crystal; symmetry; system; method; remark; result; measured
rhombohedral PdAuBi6; R-3; -; HISS; -; calculated band gap 0.00 eV; -
ScAlGe; -; thin (100)-oriented layer, about 8 Å thick (on the ordered crystal's own axes), with Tl for the outermost Al; PBEsol; -; "nearest-neighbor distance averaged over all atoms 2.638 Å; vertical distance between the top and bottom atoms 6.901 Å; first-neighbor distance from a substitutional site to the film's host atoms 2.731 Å"; -
CrVO4-type PVO4; -; -; HSE06; not the ground state; "calculated widest band gap in the vicinity of the Fermi level 2.891 eV; calculated energy gap between occupied and unoccupied states 2.891 eV; highest spin magnetic moment among all atomic sites 1.648 Bohr magnetons"; ordered moment 0.8 μB (for V, at 2 K, by neutron diffraction, on a powder)
ilmenite-type MgGeO3; R-3; Pb substituting for Mg, 1 in 8; HSE06; doubtful: it includes the strain energy of another functional's geometry; substitution energy E_sub 6.33 eV; -
monoclinic AsP; C2/m; atomically thin sheet, 3 layers; r²SCAN+D3(BJ); -; calculated band gap 0.95 eV; bulk AsP (alloy, Cmce): band gap 0.23 eV (FTIR absorption)
monoclinic Lu4SO7; Cm; -; PBEsol; -; formation energy -2.65 eV atom⁻¹; -
monoclinic zirconium disulfide; P21/m; -; LDA; -; calculated smallest valence-to-conduction band gap at the same k-point 1.123 eV; -
hexagonal BaPt2In (10-10) surface; P63/mmc; 12.0 Å film; HSE06; -; D(E) averaged from about 0.2 eV below to about 0.2 eV above EF 0.475 states/eV per atom; -
orthorhombic Sc2PdCuAl4; Amm2; -; r²SCAN+rVV10; -; formation energy -0.66 eV atom⁻¹; -
NaMg2AlSeS3; Cm; -; optB88-vdW; -; average volume per atom 24.1 Å³ per atom; -
orthorhombic GaAl5N6; Amm2; V(N)^{×} defect (site 2 of 6), 48-atom cell, from the pure elements; r²SCAN+D3(BJ); doubtful: it includes the strain energy of another functional's geometry; defect formation energy 6.01 eV; -
hexagonal calcium monophosphide; P-62m; -; PET-OMat-S (machine-learned potential); -; formation energy -1.11 eV atom⁻¹; -
tetragonal VW4Si3 (101) surface; I4/mcm; 10.7 Å film; HISS; doubtful: it includes the strain energy of another functional's geometry; surface energy per unit area 2.73 J/m²; -
orthorhombic iron monoboride; Cmcm; -; PET-OMat-S (machine-learned potential); -; compression modulus 250 GPa; FeB (Pnma): bulk modulus 248 GPa (powder, X-ray diffraction in a diamond anvil cell to 24 GPa)
ZrRh3Ge2; P63/mmc; Ga substituting for Ge, 1 in 12; vdW-DF3-opt2; -; D(E) averaged from about 0.4 eV below to about 0.4 eV above EF 0.367 states/eV per atom; -
orthorhombic Y2AgZn4Al3; C222; Co(Zn) defect (site 2 of 3), 1 in 12; r2SCAN; -; "unit-cell edge length a 5.837 Å; cell parameter along the b axis 5.849 Å; cell length c 10.76 Å; average bond length at the dopant site (4 nearest neighbors) 2.369 Å; change in average atomic volume -1.110 %"; -